Calculated properties

Formula & Symmetry & System & Method & Remark & Result & experimental value \\
\hline
intermetallic RhCo & P-6m2, hexagonal & - & PBE & - & magnetic moment 1.2 μB/atom & - \\
cobalt palladium silicide Co3PdSi4 & R3, rhombohedral & +1.5% [0001] uniaxial strain & PBE & - & V/N 12 Å^3/atom & - \\
intermetallic HfNbRe2 & C2/m, monoclinic & - & SCAN & doubtful: it includes the strain energy of another functional's geometry & formation energy -0.2 eV atom⁻¹ & - \\
TiSi3O8 & C2/m & +2.25% biaxial strain in the (010) plane, other dimensions held & LDA & - & hole effective mass (harmonic mean over directions) 1.712 mₑ & - \\
ordered Sn0.2Si0.8C & R3m, rhombohedral & - & PBEsol & - & hole effective mass (harmonic mean over directions) 0.608 mₑ & - \\
Ti2HfCN2 & P3m1 & - & TPSS & - & density of states N(E) averaged over approximately EF ± 0.2 eV 0.360 states/eV per atom & - \\
cubic manganese hexafluorozirconate & - & - & PBE & - & V/N 18 Å^3/atom & - \\
gallium aluminum arsenide GaAl2As3 & Imm2, orthorhombic & -3.6% [100] uniaxial strain & PBEsol & - & maximum first-shell bond length around gallium 2.463 Å; average lateral strain 0.896 % & - \\
zirconium tin sulfide ZrSn3S8 & P-3m1, trigonal & - & rVV10 & - & mass per unit volume 4.152 g/cc; mean nearest-neighbor separation 2.614 Å; cell length a 3.730 Å; c-axis length 23.35 Å; average of the 3 shortest interatomic distances from the S site 2.614 Å & - \\
Co3PdGeSi3 & R3, rhombohedral & - & PET-OMat-S (machine-learned potential) & without LO-TO splitting & highest optical phonon frequency at Γ 382 1/cm & - \\
WMoO6 & Fm-3m & -0.5% uniaxial strain along [111] & PBE & - & V/N 14 Å^3/atom & - \\
NbTa3ZrHfC6 & Cm, monoclinic & under uniaxial strain of +2.25% in the [001] direction, other dimensions fixed & optB88-vdW & - & calculated band-gap energy 0.0 eV & - \\
cubic strontium hafnate & - & - & WC & without LO-TO splitting & highest optical phonon frequency at Γ 604 1/cm & - \\
intermetallic Au3In2 & C2/m, monoclinic & - & PBEsol & - & mass per unit volume 14.06 g/cc; mean nearest-neighbor separation 2.766 Å; cell length a 9.272 Å; unit cell dimension b 3.659 Å; c-axis length 6.726 Å; β angle of the conventional unit cell 121.8 ° & - \\
intermetallic MgAgCd2 & Fm-3m, cubic & - & LDA & - & minimum optical phonon frequency ω_min at the Γ point (imaginary modes negative) 119.6 1/cm & - \\
ScTaO4 (scandium tantalate) & P-4m2, tetragonal & - & rSCAN & - & V/N 10 Å^3/atom & - \\
LiHTaNbO6 & R3, rhombohedral & - & PBEsol & - & V/N 10 Å^3/atom & - \\
AlGa2P2As & P3m1, trigonal & - & PBE & - & cell length a 3.949 Å; c-axis length 9.673 Å; mass per unit volume 3.856 g/cc; mean nearest-neighbor separation 2.397 Å & - \\
tungsten niobium carbide WNbC & R3m, rhombohedral & - & PET-MAD-S 1.6 (machine-learned potential) & - & formation energy -0.3 eV atom⁻¹ & - \\
HfGeSi & Fdd2, orthorhombic & pressure: 1.5 GPa & PBE & - & density of states N(E) averaged over approximately EF ± 0.2 eV 0.325 states/eV per atom & - \\
BiTaC2 & R3m & - & PBE+D3(BJ) & - & calculated band-gap energy 0.7 eV & - \\
Ni4SnSi3 & R3 & - & PBE & - & density of states N(E) averaged over approximately EF ± 0.2 eV 0.451 states/eV per atom & - \\
CoSe (cobalt(II) selenide) & P63/mmc, hexagonal & pressure: 3 GPa & LDA & - & calculated band-gap energy 0.0 eV & - \\
hafnium niobium vanadium silicide HfNbVSi6 & P2, monoclinic & - & SevenNet-l3i5 (machine-learned potential) & - & polycrystalline shear modulus in the Voigt-Reuss-Hill approximation 67.15 GPa; Young's modulus (Voigt–Reuss–Hill average) 178.0 GPa & - \\
GaN (gallium(III) nitride) & - & 2D slab & PBEsol+D3 & - & electron affinity 3.4 eV & - \\
ZnSiN2 (zinc silicon nitride) & P3m1, trigonal & - & PBE & - & elastic Debye temperature θD 664.1 K & - \\
scandium titanium telluride Sc6TiTe2 & P-62m, hexagonal & - & MACE-MPA-0 (machine-learned potential) & - & c44 41.22 GPa; ν_VRH 0.302; longitudinal sound velocity vl (polycrystalline) 4.356 km s⁻¹; polycrystalline transverse sound velocity 2.320 km s⁻¹; elastic Debye temperature θD 270.1 K & - \\
orthorhombic tridymite (silicon dioxide) & C2221, orthorhombic & +0.5% [100] uniaxial strain & BKS (force field) & - & V/N 15 Å^3/atom & unstrained SiO2 (C2221): volume 15.08 Å³/atom (diffraction) \\
GaB7N4P4 & Pmm2, orthorhombic & - & PBE+D3(BJ) & - & formation energy -0.3 eV atom⁻¹ & - \\
TiW & Cmmm & +2.4% uniaxial strain along [001] & EAM (force field) & - & V/N 17 Å^3/atom & - \\
YScAlN3 & C2/m & - & PBEsol & - & calculated band-gap energy 0.3 eV & - \\
As4PI & P4mm, tetragonal & - & rev-vdW-DF2 & - & formation energy 0.3 eV atom⁻¹ & - \\